Simulation summary

* tetragonal CoCu$_2$SiSe$_4$ in I$\bar{4}$2m, no. 121: SCAN+rVV10 (remark: doubtful: it includes the strain energy of another functional's geometry) heat of formation -0.3 eV per atom
* monoclinic CdBa$_2$O$_3$ in C2/c, no. 15: DFT (LDA) (remark: doubtful: it includes the strain energy of another functional's geometry) heat of formation -2.3 eV per atom
* orthorhombic ScLaO$_3$, (001) plane strained biaxially by +1.6%: GW (G₀W₀@HSE06) calculated lowest direct bandgap 6.767 eV [measured: unstrained ScLaO3 (Pnma): band gap = 6.0 eV (onset of optical conductivity)]
* rutile IrO$_2$: DFT-PBEsol heat of formation -0.9 eV per atom [measured: formation enthalpy = -242 kJ/mol, or -0.837 eV/atom]